{"compound": "tetragonal Gd2 O5 Re1", "space_group": "P4/n, #85", "method": "r2SCAN", "splitting between the top valence band and the next same-spin band [eV]": 0.00}
{"compound": "triclinic C₈H₆Cl₂O₂", "space_group": "P-1, #2", "method": "r2SCAN+rVV10", "3p-projected electron count per Cl site in the occupied bands": 5.0, "barycentre of the filled part of the Cl 3p band referenced to the valence band edge Ev [eV]": -2.84}
{"compound": "cubic Ag2 Al1 Y1", "space_group": "Fm-3m, #225", "method": "r2SCAN", "real part of the dielectric function at 633 nm": 4.0, "ε2 at 633 nm": 19}
{"compound": "antiperovskite La₃InC", "method": "r2SCAN", "interband ε2 at 3 eV": 8.7, "interband ε2 at 5 eV": 7.8}
{"compound": "orthorhombic Cl8 Cr1 Na5", "space_group": "Cmmm, #65", "method": "r2SCAN+U+rVV10", "3d-projected electron count per Cr site in the occupied bands": 4.4, "barycentre of the filled part of the Cr 3d band referenced to the valence band edge Ev [eV]": -1.75, "3p-projected electron count per Cl site in the occupied bands": 5.6, "barycentre of the filled part of the Cl 3p band referenced to the valence band edge Ev [eV]": -1.26}
{"compound": "cubic Cd1 Cu4 Yb1", "space_group": "F-43m, #216", "method": "r2SCAN", "G [GPa]": 40.6, "tensile modulus [GPa]": 108, "lateral contraction ratio ν": 0.33, "ρ_calc [g/cm^3]": 9.89, "bulk modulus −V(∂P/∂V) [GPa]": 105, "universal anisotropy": 0.10}
{"compound": "cubic Au1 Cu4 Gd1", "space_group": "F-43m, #216", "system": "197Au Mössbauer spectroscopy", "method": "r2SCAN", "Au Mössbauer ΔEQ [mm/s]": 0.00}
{"compound": "TiRhAs", "space_group": "P-62m", "method": "r2SCAN", "volume [Å^3/atom]": 15.0, "experiment": "TiRhAs (Pnma): volume = 14.88 Å³/atom (diffraction)"}
{"compound": "YTi2Co3", "space_group": "P4/mmm", "method": "r2SCAN", "magnetization M [μ_B/atom]": 0.36}
{"compound": "cubic Cr1 Nb3 O12 Sr4", "space_group": "Im-3m, #229", "method": "r2SCAN+U", "interband ε2 at 3 eV": 0.82, "interband ε2 at 5 eV": 3.3}
{"compound": "orthorhombic Ni1 V1", "space_group": "Pmma, #51", "method": "r2SCAN", "λ at the reflectance dip [nm]": 660, "reflectance at the dip [%]": 58}
{"compound": "Ca3MoO6", "space_group": "C2/m", "method": "r2SCAN", "me* along b [m₀]": 0.82, "me* at 8° from c [m₀]": 1.4, "CB effective mass me* at 8° from the a* direction [m₀]": 5.9}
{"compound": "monoclinic H7 Ta1 Yb1", "space_group": "P2₁/m, #11", "method": "r2SCAN", "real part of the dielectric function at 633 nm": 7.0, "ε2 at 633 nm": 1.4}
{"compound": "monoclinic Bi1 Cs3 Pm2 Se6", "space_group": "C2/m, #12", "method": "r2SCAN+rVV10", "volume [Å^3/atom]": 33.6}
{"compound": "tetragonal C₈H₈Br₂CoN₄", "space_group": "I4₁22, #98", "method": "r2SCAN+rVV10", "magnetization M [μ_B/atom]": 0.00}
{"compound": "orthorhombic Ir1 Si1 Sr1", "space_group": "Cmce, #64", "method": "r2SCAN", "interband ε2 at 3 eV": 7.6, "interband ε2 at 5 eV": 5.4}